compound  space group  system  method  remark  result  lab value
HgZn2S3  P3m1  P atom occupying a S lattice site (site 5 of 6), 1/18 substitution  DFT-r2SCAN  -  lattice constant a 3.902 Å; lattice constant c 19.63 Å; mean distance from the doped site to its 4 nearest neighbours 2.400 Å; change in volume per atom -0.109 %  -
In3GaSe3S  P3m1  Hg atom occupying an In lattice site (site 2 of 3), 1/12 substitution  PBE+D3(BJ)  -  substitution energy 1.2 eV  -
In5P2As3  R3m  -  DFT (LDA)  -  calculated band gap 0.0 eV  In5P2As3 (alloy, F-43m): band gap 0.79 eV (film, 77 K, photoluminescence)
H2P2ZrO6  P-3m1  sheet, 1 layer  PBE+D3(BJ)  -  calculated smallest direct gap 4.337 eV  -
RhPd  -  (110)-oriented slab, slab thickness ca. 8 Å, Miller indices {100} in the underlying cubic lattice, Pt substitution at the outermost Pd positions  DFT-PBEsol  -  mean distance to the nearest neighbour 2.668 Å; height between the outermost atoms 5.722 Å; distance from a replaced site to the nearest atom of the rest of the film 2.665 Å  -
2H beta-gallium selenide  -  2D sheet, 1L  revPBE+D3  doubtful: it includes the strain energy of another functional's geometry  energy of formation -0.6 eV per atom  -
Hf4CN3  Pm-3m  -  DFT (LDA)  -  volume 11 Å³ per atom  -
titanium orthosilicate (TiSiO4)  Cmmm  (010)-oriented surface, 9.5 Å thick  DFT (LDA)  -  calculated band gap 0.4 eV  -
(001) CaAg surface  Cmcm  7.0 Å thick  DFT-PBE  -  calculated band gap 0.0 eV  -
YCBr  -  sheet  DFT-PBE  -  calculated band gap 0.0 eV  -
ordered AlAs0.5Sb0.5  R3m  neutral Sb-on-Al antisite defect (next to 3 As and 1 Sb), 28-atom supercell, elemental reference states  DFT-PBE  -  defect formation energy 1.6 eV  -
ordered MoS1.5Se0.5  C2/m  2D sheet, 1L  r2SCAN+D3(BJ)  -  mean distance to the nearest neighbour 2.420 Å; height between the outermost atoms 3.264 Å; lattice constant a 3.204 Å; lattice constant b 5.544 Å  -